- lautite (CuAsS), under biaxial strain of +1% in the (001) plane: PBE atomic volume 20.3 Å³/atom [expt.: unstrained CuAsS (Pnma): volume = 19.35 Å³/atom (298 K, diffraction)]
- AuZn$_{3}$ (Pm$\bar{3}$m): PBEsol atomic volume 14.6 Å³/atom [expt.: AuZn3 (Pm-3n): volume = 15.43 Å³/atom (diffraction)]
- cubic gallium(III) antimonide, [001] axis strained uniaxially by -2.4%: PBE+D3 atomic volume 29.4 Å³/atom
- ordered SnS$_{1.25}$Se$_{0.75}$ (P3m1), under biaxial strain of -4.5% in the (0001) plane: LDA atomic volume 21.6 Å³/atom
- Zr$_{5}$SiN$_{8}$ (F$\bar{4}$3m): PBEsol atomic volume 12.5 Å³/atom
- In5P2As3 (R3m), -1.5% biaxial strain in the (11-20) plane: PET-OMAD-S (machine-learned potential) atomic volume 26.6 Å³/atom
- Ga2SbAs (P-4m2): PBEsol atomic volume 25.7 Å³/atom
- GeSi$_{2}$O$_{6}$ (C222), [100] axis strained uniaxially by +1.6%: rigid-ion Morse (force field) atomic volume 15.0 Å³/atom
- rhombohedral GeSe (R3m): PBE atomic volume 23.7 Å³/atom [expt.: GeSe (Pnma): volume = 22.91 Å³/atom (diffraction)]
- Ba$_{2}$CuS$_{3}$ (P$\bar{6}$), 1.5 GPa: PBE atomic volume 33.9 Å³/atom
- I-aurous bromide (I4$_{1}$/amd), under biaxial strain of +1% in the (110) plane: PET-OMat-S+D3(BJ) (machine-learned potential) atomic volume 28.2 Å³/atom [expt.: unstrained AuBr (I41/amd): volume = 27.85 Å³/atom (diffraction)]
- PbFe$_{2}$SnO$_{6}$ (R3): PBEsol atomic volume 11.8 Å³/atom
- indium monoantimonide-I: rev-vdW-DF2 atomic volume 36.6 Å³/atom [expt.: volume = 34.12 Å³/atom (diffraction)]
- MoZrV2Si4 (Pmm2): PBEsol atomic volume 14.5 Å³/atom
- Zn3InGaO6 (R3m), at 6 GPa: PBEsol atomic volume 11.4 Å³/atom
- TiNbCl6 (Fm-3m): LAK atomic volume 28.7 Å³/atom
- Ni$_{3}$In$_{3}$Sb$_{2}$ (Pmm2): MACE-MPA-0 (machine-learned potential) atomic volume 21.1 Å³/atom
- Ti$_{3}$Si (P4$_{2}$/n): PBEsol atomic volume 15.8 Å³/atom
- CoFeB (Ima2): BLYP atomic volume 9.4 Å³/atom
- lithium manganese(II) phosphate (LiMnPO$_{4}$) (Fdd2): PW91 (remark: not the ground state) atomic volume 10.9 Å³/atom [expt.: LiMnPO4 (Pnma): volume = 10.81 Å³/atom (diffraction)]
- elemental iron (Fe) (Fm$\bar{3}$m): PBE (remark: doubtful) atomic volume 10.4 Å³/atom [expt.: Fe (Im-3m): volume = 11.76 Å³/atom (298 K, diffraction)]
- CaZn$_{3}$O$_{4}$ (C2/m): LDA atomic volume 10.2 Å³/atom
- NiAl (P213): MACE-MPA-0 (machine-learned potential) atomic volume 12.3 Å³/atom [expt.: NiAl (Pm-3m): volume = 11.96 Å³/atom (diffraction)]
- Sc$_{3}$GaO$_{6}$ (R3): CHGNet 0.3.0 (machine-learned potential) atomic volume 12.2 Å³/atom
- scandium(III) oxide (Sc$_{2}$O$_{3}$) (P$\bar{3}$m1), [11$\bar{2}$0] axis strained uniaxially by +1.2%: rigid-ion Morse (force field) (remark: doubtful: it relaxed to a cell whose proportions differ from the given one's by over 8%) atomic volume 11.9 Å³/atom [expt.: unstrained Sc2O3 (Ia-3): volume = 11.92 Å³/atom (diffraction)]
- Cd$_{2}$PF (R$\bar{3}$m), 10 GPa: LDA atomic volume 14.4 Å³/atom
- Mg3PAs (Pmm2), +2% biaxial strain in the (001) plane: PBEsol atomic volume 23.4 Å³/atom
- Sc2In2AlN5 (R3m): PET-OMAD-S+D3(BJ) (machine-learned potential) atomic volume 10.9 Å³/atom
- LiCrPO4 (I-4): PBEsol atomic volume 11.8 Å³/atom
- Ca$_{3}$ZrCAs$_{2}$ (P$\bar{6}$m2): MACE-MPA-0 (machine-learned potential) atomic volume 25.5 Å³/atom
- PtVGeSi (Pm), under biaxial strain of -3% in the (001) plane: rev-vdW-DF2 atomic volume 15.0 Å³/atom
- PdSn (Pnma), +2% biaxial strain in the (100) plane: PET-OMat-S (machine-learned potential) atomic volume 20.2 Å³/atom [expt.: unstrained PdSn (Pnma): volume = 18.74 Å³/atom (diffraction)]